| formula | symmetry | system | theory | volume [Å³ per atom] | experiment |
|---|---|---|---|---|---|
| cubic PbCsBr₃ | - | uniaxial [110] strain of +2% | GGA-PBEsol | 40.9 | unstrained PbCsBr3 (Pm-3m): volume 40.45 Å³/atom (diffraction) |
| B4N3P | Cm | - | GFN1-xTB (tight binding) | 7.4 | - |